First-principles data

thiourea (CH₄N₂S) (Pnma, orthorhombic); r²SCAN+D4; hole mass (harmonic mean over directions) 1.271 m_e
Ag10Au2In3Bi (Pmmm); DFT-r2SCAN; density of states within about 0.4 eV of the Fermi level 0.307 states/eV per atom
BaCrS₂ (P4/nmm, tetragonal), +3% biaxial strain in the (001) plane, other dimensions held; r²SCAN+SOC; density of states within about 0.2 eV of the Fermi level 0.159 states/eV per atom; largest spin moment on one atom 3.663 μB; largest orbital moment on one atom, in size 0.021 μB
LaH2Cl (R-3m); r²SCAN+rVV10; electron effective mass 2.49 electron masses
germania (Ama2, orthorhombic); DFT-HSE06; calculated band gap 5.68 eV; vs lab value: GeO2 (rutile, P42/mnm): band gap 4.68 eV (10 K, optical absorption)
NaLiAuF6 (P-31c); DFT-r2SCAN (remark: doubtful: two programs disagree under PBEsol); lattice constant c 9.688 Å
TiCoGe (P6₃mc, hexagonal); DFT-PBEsol; volume 13.5 Å³ per atom
ZrSc2Ti3Sn3 (Amm2); DFT-HSE06; calculated band gap 0.00 eV
CoPt2Ni9 (P4/mmm); DFT-r2SCAN; density of states within about 0.4 eV of the Fermi level 1.098 states/eV per atom; spin polarisation near the Fermi level -70.90 %; largest spin moment on one atom 2.034 μB
In₂Pd₆B (Fm-3m, cubic); DFT-HSE06; calculated band gap 0.00 eV
ZnTl3AsSe4 (P1), +0.5% biaxial strain in the (001) plane; PBEsol+D3(BJ); calculated band gap 0.17 eV
HfTi₂B₄ (Immm, orthorhombic); DFT-r2SCAN; lowest optical phonon at the zone centre (negative if imaginary) 209.4 cm⁻¹
MoReSe4 (P21/m); rev-vdW-DF2; calculated band gap 0.00 eV
Cd₃Zn₃SeTe₅ (P3m1, trigonal); DFT (LDA); hole mass (harmonic mean over directions) 0.167 m_e
TaWCo₃Ni₃ (Amm2, orthorhombic); DFT-PBEsol; lowest optical phonon at the zone centre (negative if imaginary) 99.63 cm⁻¹
V₂WMn₂ (R-3m, rhombohedral); RPA@r²SCAN; formation energy -0.06 eV per atom